{"formula": "Ca3La3Sn2", "sg": "Pmmm", "xc": "PBEsol", "first-shell La bond distance (max.) [Å]": 3.596}
{"formula": "HfO6Si2", "sg": "C222", "case": "under +1.5% shear between [001] and [100]", "xc": "PBE", "⟨d_NN⟩ [Å]": 1.664, "smallest first-neighbour distance of hafnium [Å]": 1.940, "first-shell Hf bond distance (max.) [Å]": 1.943}
{"formula": "CuN2RbSc", "sg": "P-4m2", "xc": "PBE", "electronic density of states near the Fermi level (within about 0.2 eV) [states/eV per atom]": 0.700}
{"formula": "N3NbZr2", "sg": "C2/c", "xc": "PBE", "electronic density of states near the Fermi level (within about 0.4 eV) [states/eV per atom]": 0.362, "total-energy difference E − E(ordered Immm) [meV per atom]": -1.997}
{"formula": "Cd2SSe", "sg": "P-4m2", "case": "+1% uniaxial strain along [100]", "xc": "PBEsol+D3", "remark": "without LO-TO splitting", "maximum zone-center phonon frequency (no LO-TO splitting) [cm-1]": 271}
{"formula": "CoPtBr4", "case": "sheet", "xc": "optB86b-vdW", "electronic density of states near the Fermi level (within about 0.2 eV) [states/eV per atom]": 1.187, "spin polarization near the Fermi level [%]": -37.87, "largest atomic spin magnetic moment [μB]": 2.161}
{"formula": "cubic PbHfO3", "sg": "Pm-3m", "xc": "PBEsol", "electron effective mass [m₀]": 0.26}
{"formula": "yttrium orthoscandate", "sg": "P63/mmc", "case": "under uniaxial strain of +1.6% in the [1-100] direction, other dimensions fixed", "xc": "HSE06", "calculated lowest direct band-gap energy E_dir [eV]": 4.869}
{"formula": "SrRuO3", "sg": "I4/mcm", "case": "-0.75% biaxial strain in the (001) plane", "experiment": "unstrained SrRuO3 (Pnma): volume 12.08 Å³/atom (diffraction)", "xc": "PBEsol", "volume per atom [Å³ per atom]": 11.8}
{"formula": "Se4SnZr", "case": "free-standing 2D crystal, uniaxial ΔL/L_0 = +4.8% along the in-plane direction orthogonal to a shortest lattice vector", "xc": "PBEsol", "electronic density of states near the Fermi level (within about 0.2 eV) [states/eV per atom]": 0.185, "ΔE vs. the undeformed cell [meV per atom]": 14.41, "uniaxial stress as force per unit width (positive for tension) [N/m]": 2.290}
{"formula": "vanadium mononitride", "sg": "P63/mmc", "experiment": "VN (Fm-3m): shear modulus 159 GPa (isotropic average); VN (cubic, Fm-3m): Young's modulus 380 GPa (298 K)", "xc": "PET-OMAD-S (machine-learned potential)", "polycrystalline shear modulus in the Voigt-Reuss-Hill approximation [GPa]": 231.7, "modulus of elasticity (Hill average) [GPa]": 560.7, "elastic stiffness constant C11 [GPa]": 547.6, "elastic stiffness constant C12 [GPa]": 151.3, "elastic stiffness constant C13 [GPa]": 192.4, "elastic stiffness constant C33 [GPa]": 782.5}
{"formula": "BaO6SrZr2", "sg": "P4/mmm", "case": "pressurized to 4 GPa", "xc": "PET-OMat-S (machine-learned potential)", "volume per atom [Å³ per atom]": 14.5}
{"formula": "IrCu2", "sg": "P-3m1", "case": "-4.5% biaxial strain in the (0001) plane", "xc": "PBE", "remark": "doubtful", "⟨v_F⟩ [10⁵ m/s]": 5.445}
{"formula": "YSc4GaN6", "sg": "Cm", "case": "-0.5% biaxial strain in the (100) plane", "xc": "PET-OMat-S (machine-learned potential)", "ΔE vs. the undeformed cell [meV per atom]": 0.773, "average of the two in-plane principal stresses (tension taken as positive) [GPa]": -2.052}
{"formula": "AlV2O4", "sg": "Fd-3m", "case": "started as Fd-3m", "xc": "r2SCAN+rVV10", "heat of formation [eV/atom]": -2.85}
{"formula": "BiSb3Te6", "sg": "R3m", "case": "+1% (0001) biaxial strain, out-of-plane dimension fixed", "xc": "PBE+D3(BJ)", "ΔE vs. the undeformed cell [meV per atom]": 1.887, "average of the two in-plane principal stresses (tension taken as positive) [GPa]": 0.940}
{"formula": "B1 hafnium monocarbide", "case": "uniaxial strain ε = -1% along [001]", "xc": "PBEsol", "lowest zone-center optical phonon frequency (negative if imaginary) [cm-1]": 443.1}
{"formula": "GaInTe2", "sg": "I222", "case": "pressurized to 4 GPa", "xc": "SevenNet-l3i5 (machine-learned potential)", "volume per atom [Å³ per atom]": 27.4}
{"formula": "PbZnSe2", "sg": "P3m1", "case": "at 2 GPa", "xc": "LAK", "electron effective mass [m₀]": 0.39}
{"formula": "CaClF", "sg": "P4/nmm", "case": "+0.75% (001) biaxial strain", "xc": "optB88-vdW", "remark": "doubtful", "m_h* (harmonic average over directions) [m₀]": 1.579}
{"formula": "Al2LaLuO6", "sg": "P-3m1", "case": "+1.5% (11-20) biaxial strain", "xc": "mBJ", "calculated lowest direct band-gap energy E_dir [eV]": 4.676}
{"formula": "GaNaSeTe", "sg": "P63mc", "case": "cell parameters taken from InGaSeTe", "xc": "PBE+D3(BJ)", "electronic density of states near the Fermi level (within about 0.2 eV) [states/eV per atom]": 0.921}
{"formula": "GeSi5N8", "sg": "Pm", "case": "+2.4% biaxial strain in the (010) plane", "xc": "MACE-MPA-0 (machine-learned potential)", "volume per atom [Å³ per atom]": 11.3}
{"formula": "Pt2S6Sn", "sg": "P-31m", "case": "+2% (0001) biaxial strain, out-of-plane dimension fixed", "xc": "GW (G0W0@PBE)", "calculated lowest direct band-gap energy E_dir [eV]": 1.698}
{"formula": "cubic perovskite barium titanium oxide", "experiment": "band gap 3.41 eV (thermal gap from high-temperature equilibrium conductivity (above 600 C), conductivity minimum vs PO2)", "xc": "GW (G0W0@PBE)", "calculated lowest direct band-gap energy E_dir [eV]": 3.210}
{"formula": "Ba2O6SnTi", "sg": "P4/mmm", "case": "+0.5% (110) biaxial strain", "xc": "PBEsol", "ΔE vs. the undeformed cell [meV per atom]": 0.574, "average of the two in-plane principal stresses (tension taken as positive) [GPa]": 1.680}
{"formula": "indium(II) selenide", "sg": "I4/mcm", "experiment": "InSe (phase not stated): formation enthalpy -28.2 kcal/mol (298 K, combustion calorimetry)", "xc": "rev-vdW-DF2", "heat of formation [eV/atom]": -0.46}
{"formula": "In4AlN5", "sg": "R3m", "xc": "LDA", "volume per atom [Å³ per atom]": 14.3}
{"formula": "RuCoNiSi6", "sg": "P3m1", "case": "+3% biaxial strain in the (0001) plane", "xc": "PW91", "electronic density of states near the Fermi level (within about 0.2 eV) [states/eV per atom]": 0.377}
{"formula": "MoWTe4", "case": "sheet, -1.5% biaxial strain in its plane", "xc": "HSE06@PBE", "ionisation energy [eV]": 4.84}
{"formula": "CdMg2O6Zn3", "sg": "P3m1", "case": "+3% (0001) biaxial strain, out-of-plane dimension fixed", "xc": "MACE-MPA-0 (machine-learned potential)", "ΔE vs. the undeformed cell [meV per atom]": 16.76, "average of the two in-plane principal stresses (tension taken as positive) [GPa]": 6.420}
{"formula": "LaLuMgSe4", "sg": "I4mm", "xc": "MACE-MPA-0 (machine-learned potential)", "heat of formation [eV/atom]": -1.40}